Simulation summary

Within PBEsol, Au2Sr2PAs(11-20) [#187] (slab thickness = 8.8 Å) is found to have an ionization energy of 3.73 eV. Within PBEsol, the (11-20) surface of HgSnSe [P3m1] (10.3 Å film) is found to have an ionization energy of 4.43 eV. Zn2MgTe3(100) [#119] (slab thickness = 4.4 Å) was studied in HISS, where its ionization energy equals 6.35 eV. Within r2SCAN, AlIn4P4Sb(010) [#44] (slab thickness = 8.4 Å) is found to have an ionization energy of 4.81 eV. Within rMS-RPBEl, the (010) surface of Ga4Se3Te3 [Cm] (8.1 Å film) is found to have an ionization energy of 5.49 eV. Within vdW-DF3-opt1, an isolated sheet of ZrS2 (zirconium disulphide) [#166] (thickness of 2 layers) is found to have an ionization energy of 6.50 eV. When ZrS2 (P-3m1) is measured, the ionisation energy is 6.9 eV (single crystal, (001) face, photoemission threshold). Within HSE12, the (100) surface of SrIn2I4 [C2/m] (18.2 Å film) is found to have an ionization energy of 6.24 eV. An isolated sheet of Pt2SSe2Te [#4] (thickness of 2 layers) was studied in HSE12+SOC (remark: doubtful), where its ionization energy equals 6.32 eV. Al2InP3(010) [#9] (slab thickness = 11.9 Å) was studied in PBEsol, where its ionization energy equals 5.54 eV. An isolated sheet of CdVI4 [#12] (thickness of 2 layers) was studied in rVV10, where its ionization energy equals 4.91 eV. Within vdW-DF3-opt1, the (100) surface of BaSrW2O8 [I-4m2] (7.8 Å film) is found to have an ionization energy of 7.38 eV. The (001) surface of LaTaO4 [I41/a] (11.5 Å film) was studied in PBEsol, where its ionization energy equals 6.86 eV. A neutral Se-on-In antisite (site 1 of 3) in a sheet of In7GaSe8 (32-atom cell) was studied in r2SCAN (remark: doubtful), where its ionization energy equals 6.16 eV. Within LDA, an isolated sheet of Zn2CdSe3 is found to have an ionization energy of 6.04 eV. Within r2SCAN, BiNiLa(110) [#216] (slab thickness = 11.7 Å) is found to have an ionization energy of 3.43 eV. Within TASK, the (110) surface of PbCO2Cl [C2/m] (16.6 Å film) is found to have an ionization energy of 6.75 eV. GaMgAs(001) [#5] (slab thickness = 22.5 Å) was studied in HISS+SOC, where its ionization energy equals 3.71 eV. The (110) surface of PdAsO4 [I41md] (9.2 Å film) was studied in r²SCAN+D3(BJ)-ATM, where its ionization energy equals 7.33 eV. Within r2SCAN, RuMgO4(001) [#14] (slab thickness = 5.0 Å) is found to have an ionization energy of 5.60 eV. PdRb2O2(010) [#36] (slab thickness = 22.3 Å) was studied in r²SCAN+D3(BJ), where its ionization energy equals 1.82 eV. Within r²SCAN+D3(BJ), an isolated sheet of HRhS2 [#31] (thickness of 3 layers) is found to have an ionization energy of 5.56 eV. Within r2SCAN, the (110) surface of RbTlS [C2/m] (12.6 Å film) is found to have an ionization energy of 3.80 eV. The (001) surface plane of Sc2Te3 (scandium sesquitelluride) [#70] (slab thickness = 18.2 Å) was studied in PBEsol, where its ionization energy equals 4.73 eV. Within HSE06, the (11-20) surface of B2PSb [R3m] (3.5 Å film) is found to have an ionization energy of 5.84 eV. Within r²SCAN+rVV10, the (10-10) surface plane of TlNO2 (thallous nitrite) [#152] (slab thickness = 11.1 Å) is found to have an ionization energy of 5.46 eV. Within r2SCAN, an isolated sheet of NbOBr2 (niobium oxydibromide) [#2] (thickness of 2 layers) is found to have an ionization energy of 5.96 eV. Within HSE06, an isolated sheet of Pt2SnTiSe8 is found to have an ionization energy of 5.85 eV. The (110) surface of K2PdF4 [C2/m] (10.0 Å film) was studied in HSE06, where its ionization energy equals 5.97 eV. An isolated sheet of GeO (germanous oxide) was studied in r²SCAN+rVV10, where its ionization energy equals 6.15 eV. Within LDA, an isolated sheet of AsSe2 [#12] (thickness of 5 layers) is found to have an ionization energy of 5.03 eV. Within LDA, a sheet of In4Se3S [P2/m] (1 layer) (remark: doubtful) is found to have an ionization energy of 6.24 eV. Within TASK, OsSr2H6(110) [#225] (slab thickness = 10.7 Å) is found to have an ionization energy of 3.51 eV.